C40 NbSi2: calculated and measured properties

### Formation energy
| source | value | notes |
|---|---|---|
| DFT-r2SCAN | -0.535 eV/atom | calculated |
| r2SCAN+D3 | -0.591 eV/atom | calculated |
| PET-OMAD-S (machine-learned potential) | -0.658 eV/atom | calculated |
| vdW-DF2 | -0.134 eV/atom | calculated |
| PET-MAD-S 1.6 (machine-learned potential) | -0.534 eV/atom | calculated |
| RPA, on the r2SCAN structure | -0.51 eV/atom | calculated |
| PBE0 | -0.64 eV/atom | calculated |
| PET-OMat (a learned potential that was trained on PBE), at its own relaxed structure and not DFT's | -0.538 eV/atom | calculated |
| PET-OMATPES (a learned potential that was trained on r2SCAN), at its own relaxed structure and not DFT's | -0.517 eV/atom | calculated |
| DFT-PBEsol | -0.662 eV/atom | calculated |
| DFT-PBE | -0.561 eV/atom | calculated |
| B3LYP | -0.305 eV/atom | calculated |
| DFT-HSE06 | -0.624 eV/atom | calculated |
| r2SCAN0 | -0.638 eV/atom | calculated |
| experiment | -138.2 kJ/mol, or -0.4774 eV/atom | formation enthalpy |
| experiment | -138.1 kJ/mol, or -0.4771 eV/atom | formation enthalpy, hexagonal, 298 K |
| experiment | -138 kJ/mol, or -0.477 eV/atom | formation enthalpy, 298 K |
| experiment | -32.1 kcal/mol, or -0.464 eV/atom | formation enthalpy, 298 K |

### Young's modulus
| source | value | notes |
|---|---|---|
| DFT-PBE | 334.1 GPa | calculated |
| DFT-r2SCAN | 357 GPa | calculated |
| DFT-PBEsol | 354 GPa | calculated |
| PET-OMat-S (machine-learned potential) | 297.5 GPa | calculated |
| r2SCAN+rVV10 | 363 GPa | calculated |
| DFT (LDA) | 362 GPa | calculated |
| MACE-MPA-0 (machine-learned potential) | 338.3 GPa | calculated |
| PET-MAD-S 1.6 (machine-learned potential) | 337.8 GPa | calculated |
| experiment | 362.8 GPa | single crystal, resonant ultrasound spectroscopy |
| experiment | 362 GPa | - |

### Debye temperature
| source | value | notes |
|---|---|---|
| DFT-r2SCAN | 695.3 K | calculated |
| MACE-MPA-0 (machine-learned potential) | 661.7 K | calculated |
| DFT-PBE | 672.2 K | calculated |
| PET-OMat-S (machine-learned potential) | 629.3 K | calculated |
| DFT-PBEsol | 686.7 K | calculated |
| PET-MAD-S 1.6 (machine-learned potential) | 680.3 K | calculated |
| experiment | 688 K | single crystal, from elastic constants by resonant ultrasound spectroscopy |

### Poisson's ratio
| source | value | notes |
|---|---|---|
| DFT-PBEsol | 0.185 | calculated |
| DFT-r2SCAN | 0.176 | calculated |
| PET-MAD-S 1.6 (machine-learned potential) | 0.153 | calculated |
| MACE-MPA-0 (machine-learned potential) | 0.253 | calculated |
| PET-OMat-S (machine-learned potential) | 0.21 | calculated |
| DFT-PBE | 0.182 | calculated |
| experiment | 0.18 | 295 K, resonant ultrasound |
| experiment | 0.183 | single crystal, resonant ultrasound spectroscopy |

### Volume
| source | value | notes |
|---|---|---|
| PET-MAD-S 1.6 (machine-learned potential) | 14.48 Å³/atom | calculated |
| DFT-PBE | 14.73 Å³/atom | calculated |
| PET-OMATPES (a learned potential that was trained on r2SCAN), at its own relaxed structure and not DFT's | 14.64 Å³/atom | calculated |
| DFT-HSE06 | 14.43 Å³/atom | calculated |
| revPBE+D3 | 13.89 Å³/atom | calculated |
| PBE0 | 14.39 Å³/atom | calculated |
| LAK | 14.77 Å³/atom | calculated |
| DFT (LDA) | 14.16 Å³/atom | calculated |
| vdW-DF3-opt2 | 14.65 Å³/atom | calculated |
| DFT-PBEsol | 14.38 Å³/atom | calculated |
| RPBE | 14.94 Å³/atom | calculated |
| optB86b-vdW | 14.68 Å³/atom | calculated |
| rVV10 | 14.95 Å³/atom | calculated |
| rMS-RPBEl | 14.56 Å³/atom | calculated |
| experiment | 14.60 Å³/atom | diffraction |

### Bulk modulus
| source | value | notes |
|---|---|---|
| PET-MAD-S 1.6 (machine-learned potential) | 162.2 GPa | calculated |
| DFT-PBEsol | 188 GPa | calculated |
| DFT-PBE | 175.2 GPa | calculated |
| DFT (LDA) | 193 GPa | calculated |
| MACE-MPA-0 (machine-learned potential) | 228.5 GPa | calculated |
| r2SCAN+rVV10 | 187 GPa | calculated |
| DFT-r2SCAN | 184 GPa | calculated |
| PET-OMat-S (machine-learned potential) | 171.1 GPa | calculated |
| experiment | 191.5 GPa | single crystal, resonant ultrasound spectroscopy |

### Band gap
| source | value | notes |
|---|---|---|
| rMS-RPBEl | 0.00 eV | calculated |
| DFT-PBE | 0.00 eV | calculated |
| PW91 | 0.00 eV | calculated |
| DFT-r2SCAN | 0.00 eV | calculated |
| r2SCAN+rVV10 | 0.00 eV | calculated |
| DFT (LDA) | 0.00 eV | calculated |
| revPBE | 0.00 eV | calculated |
| revTPSS | 0.00 eV | calculated |
| BLYP | 0.00 eV | calculated |
| optB88-vdW | 0.00 eV | calculated |
| DFT-HSE06 | 0.00 eV | calculated |
| DFT-PBEsol | 0.00 eV | calculated |
| rSCAN | 0.00 eV | calculated |
| RPBE | 0.00 eV | calculated |
| experiment | 0 eV | a metal, no gap |

### C12
| source | value | notes |
|---|---|---|
| MACE-MPA-0 (machine-learned potential) | 104.8 GPa | calculated |
| PET-MAD-S 1.6 (machine-learned potential) | 45.63 GPa | calculated |
| DFT-PBE | 69.39 GPa | calculated |
| DFT-r2SCAN | 68.6 GPa | calculated |
| DFT-PBEsol | 78.91 GPa | calculated |
| experiment | 75.9 GPa | single crystal, resonant ultrasound spectroscopy |

### C11
| source | value | notes |
|---|---|---|
| DFT-r2SCAN | 367 GPa | calculated |
| PET-MAD-S 1.6 (machine-learned potential) | 340.7 GPa | calculated |
| MACE-MPA-0 (machine-learned potential) | 387.2 GPa | calculated |
| DFT-PBE | 348 GPa | calculated |
| DFT-PBEsol | 372.1 GPa | calculated |
| experiment | 380.2 GPa | single crystal, resonant ultrasound spectroscopy |

### Thermal expansion at 300 K
| source | value | notes |
|---|---|---|
| r2SCAN, quasi-harmonic to first order | 7.2 10⁻⁶/K | calculated |
| PBEsol, fully quasi-harmonic | 7.3 10⁻⁶/K | calculated |
| DFT-r2SCAN | 7.4 10⁻⁶/K | calculated |
| PBEsol, quasi-harmonic to first order | 7.1 10⁻⁶/K | calculated |
| a learned potential, quasi-harmonic to first order, on a structure that the potential relaxed and DFT didn't | 7.1 10⁻⁶/K | calculated |
| experiment | 8.4 10⁻⁶/K | hexagonal |
| experiment | 11.7 10⁻⁶/K | hexagonal |
| experiment | 8.5 10⁻⁶/K | hexagonal |
| experiment | 8.6 10⁻⁶/K | - |